DFT results

AsMnNi₅ in #123 by r2SCAN+rVV10 -> largest atomic magnetic moment 3.65 μ_B, saturation magnetic polarisation Js 0.69 T, absolute spin polarisation at the Fermi level 18 %, ferromagnetic stabilization energy relative to the lowest competing magnetic order 9 meV per magnetic atom
HoFe4B in P6/mmm by r2SCAN+rVV10 (remark: 4f moments left out) -> largest atomic magnetic moment 2.77 μ_B, saturation magnetic polarisation Js 1.27 T, absolute spin polarisation at the Fermi level 11 %, ferromagnetic stabilization energy relative to the lowest competing magnetic order 28 meV per magnetic atom
Ni₇Re in #225 by r2SCAN -> largest atomic magnetic moment 0.95 μ_B, saturation magnetic polarisation Js 0.50 T, absolute spin polarisation at the Fermi level 14 %, ferromagnetic stabilization energy relative to the lowest competing magnetic order 41 meV per magnetic atom
Cr2VO6 in P42/mnm by r2SCAN -> largest atomic magnetic moment 2.01 μ_B, saturation magnetic polarisation Js 0.68 T, absolute spin polarisation at the Fermi level 100 %, ferromagnetic stabilization energy relative to the lowest competing magnetic order 51 meV per magnetic atom
FeGa₂Zr₆ in #189 by r2SCAN -> largest atomic magnetic moment 1.37 μ_B, saturation magnetic polarisation Js 0.00 T, absolute spin polarisation at the Fermi level 0.00 %, ferromagnetic stabilization energy relative to the lowest competing magnetic order -11 meV per magnetic atom
GePr₅Si₂ in #140 by r2SCAN (remark: 4f moments left out) -> largest atomic magnetic moment 0.37 μ_B, saturation magnetic polarisation Js 0.05 T, absolute spin polarisation at the Fermi level 41 %, ferromagnetic stabilization energy relative to the lowest competing magnetic order 27 meV per magnetic atom
In₂MnNiO₆ in #14 by HSE06 -> largest atomic magnetic moment 2.69 μ_B, saturation magnetic polarisation Js 0.56 T; vs measured: ordered moment = 3 μB (for Mn, 1.5 K, neutron powder diffraction)
MgMn₆O₁₂ in #9 by r2SCAN -> largest atomic magnetic moment 3.11 μ_B, saturation magnetic polarisation Js 0.00 T, ferromagnetic stabilization energy relative to the lowest competing magnetic order -53 meV per magnetic atom
NiCrO₄·H₂O in #15 by r2SCAN+U -> largest atomic magnetic moment 1.67 μ_B, saturation magnetic polarisation Js 0.00 T, ferromagnetic stabilization energy relative to the lowest competing magnetic order -15 meV per magnetic atom
Sc₃TaZn₃ in #160 by r2SCAN (remark: the magnetic order is undecided) -> largest atomic magnetic moment 0.13 μ_B, saturation magnetic polarisation Js 0.06 T, absolute spin polarisation at the Fermi level 37 %, ferromagnetic stabilization energy relative to the lowest competing magnetic order 4 meV per magnetic atom
NiSnO₃ (nickel stannate) in #148 by r2SCAN -> largest atomic magnetic moment 1.66 μ_B, saturation magnetic polarisation Js 0.00 T, ferromagnetic stabilization energy relative to the lowest competing magnetic order -4 meV per magnetic atom
O'3-NaNiO2 in C2/m by r2SCAN+U -> largest atomic magnetic moment 0.99 μ_B, saturation magnetic polarisation Js 0.00 T, ferromagnetic stabilization energy relative to the lowest competing magnetic order -4 meV per magnetic atom; vs measured: ordered moment = 1 μB (monoclinic Jahn-Teller distorted layered structure, powder, for Ni, neutron diffraction)